NaPd2In in I4/mmm was studied in GGA-PBEsol, where its heat of formation equals -0.34 eV/atom.
Within r²SCAN, Mg13Zn5Te6O36 in P1 is found to have a highest hole effective mass in any crystal direction of 40.88 mₑ, a splitting between the top two valence bands at the VBM of 0.19 eV, a smallest splitting between the lowest and next conduction bands near the conduction band minimum of 0.91 eV, a smallest energy separation to the next band among states near the valence band maximum of 0.06 eV, an abs(E_c↑ − E_c↓) of 0.00 eV and an energy separation between the VBM and the opposite-spin valence band edge of 0.00 eV.
LiTiN3 in C2/m was studied in r²SCAN, where its magnetic moment equals 0.00 μB per atom.
Within a calculation of effective masses (r²SCAN on HSE06's structure, without spin-orbit coupling), NaZnBN2 in I-4m2 is found to have an effective hole mass m_h* along the direction of smallest mass of 0.61 mₑ, a highest hole effective mass in any crystal direction of 1.27 mₑ, a splitting between the top two valence bands at the VBM of 0.00 eV, a smallest r2SCAN-calculated vertical energy difference between the electron band and the next band near the CB edge of 3.13 eV and a smallest energy separation to the next band among states near the valence band maximum of 0.00 eV.
Within GGA-PBE, Mo2BC in Cmcm is found to have a magnetic moment of 0.00 μB per atom.
Within r²SCAN, KAlF4 in Pnma is found to have a magnetic moment of 0.00 μB per atom.
CaPdGeSi2 in I4mm was studied in GGA-PBEsol, where its heat of formation equals -0.57 eV/atom.
Within r²SCAN, GdAsP4 in P21/m is found to have a magnetic moment of 0.00 μB per atom.
Pb2GeS4 in C2/c was studied in HSE, where its computed band gap equals 1.17 eV. Experiment gives Pb2GeS4 (α, monoclinic, P21/c) a band gap of 2.29 eV.
Within r²SCAN, Ba5O4Te in Immm is found to have a computed E_g (direct) of 1.93 eV.
Within r²SCAN, RaBe2N2 in I4/mcm is found to have a magnetic moment of 0.00 μB per atom.
SrSnAs in P4/nmm was studied in r²SCAN, where its smallest principal value of the phonon-limited resistivity tensor at 300 K equals 43.39 μΩ cm, its ρ_max/ρ_min over crystal directions equals 4.25, its ρ_ph(77 K) from Ziman's formula with r2SCAN equals 13.13 μΩ cm, its phonon-limited temperature coefficient of resistivity α (r2SCAN, 300 K) equals 0.34 % per K, its r2SCAN Drude scattering time τ at 300 K equals 5.2 fs and its r2SCAN plasma frequency equals 4.00 eV.
Within GGA-PBEsol, CaPd6Pb in Fm-3m is found to have an electrical resistivity of a square nanowire 8 nm wide at 300 K of 43.6 μΩ cm.
Within r²SCAN+rVV10, ThAsTe in P4/nmm is found to have a volume of 27.3 Å³/atom.
Na2MgGeS4 in I-4 was studied in r²SCAN, where its heat of formation equals -1.15 eV/atom.
YRhH in P4/mmm was studied in r²SCAN, where its 300 K resistivity of 8-nm-wide square nanowires calculated with the r²SCAN functional equals 8.3 μΩ cm.
Within r²SCAN, MgZn2N2 in P-3m1 is found to have a computed E_g (direct) of 0.69 eV.
Within r²SCAN, for the best-conducting or the mean polarisation, TaSe4 in Cccm is found to have a first plasmon energy E_p (best-conducting or mean polarisation) of 1.23 eV.
LaBiO2Te in I4mm was studied in HSE, where its computed band gap equals 1.43 eV.
Within r²SCAN+rVV10, Lu2C2Te in C2/m is found to have a mass density of 9.16 g/cm^3, a decomposition energy (negative if stable) of 23 meV/atom, an energy of cohesion of 6.27 eV/atom and a Fermi-level density of states of 0.32 per eV per atom.
Within PBEsol, Reuss's bound at 300 K, PrPd2Hg4Tl3 in I-4m2 is found to have a PBEsol-calculated K_Reuss at 300 K of 63.1 GPa.
TiGeTe in P4/nmm was studied in r²SCAN+rVV10, where its magnetic moment equals 0.00 μB per atom.
Within GGA-PBE, Tl2ScSe2 in R-3m is found to have a magnetic moment of 0.00 μB per atom.
LiPS2 in C2/c was studied in the Bethe-Salpeter equation (on r²SCAN's bands), where its Bethe-Salpeter binding energy E_b of the first singlet exciton equals 0.626 eV, its energy separation from S_1 to the first bright excitonic state equals 0.000 meV, its total oscillator strength of the lowest bright exciton equals 0.90 per nm³, its oscillator strength f of the lowest-energy bright exciton, maximized over light polarization equals 2.7 per nm³ and its energy of the lowest singlet exciton relative to the lowest triplet equals 220.3 meV.
Within HSE, Rb2CdGe4 in Imm2 is found to have a computed band gap of 1.61 eV.
kotulskite (PdTe) was studied in GGA-PBE, where its heat of formation equals -0.35 eV/atom. When it is measured, the formation enthalpy is -9 kcal/mol (298 K).
Within r²SCAN+rVV10, LiTe7 in Pm-3m is found to have a volume of 30.3 Å³/atom.
Within GGA-PBEsol, vulcanite CuTe in Pmmn is found to have a clean-limit coherence length of 1156 nm, a product λ⟨ω²⟩ of EPC constant and mean square phonon frequency of 45 meV², a superconducting gap variation over the Fermi surface of 232 %, a λ_L (clean limit) of 45 nm and a logarithmic average phonon frequency ω_log of 6.7 meV.
Y3O4Br in R-3m was studied in HSE, where its computed band gap equals 4.79 eV.
Within r²SCAN, Zn4P2Se in P42/nmc is found to have a heat of formation of -0.42 eV/atom.
Within r²SCAN+rVV10, LuO(OH) in P21/m is found to have a volume of 10.2 Å³/atom.
ScTe in Fm-3m was studied in r²SCAN, where its volume equals 25.5 Å³/atom. Experimentally, ScTe (P63/mmc) has a volume of 24.71 Å³/atom (293 K, diffraction).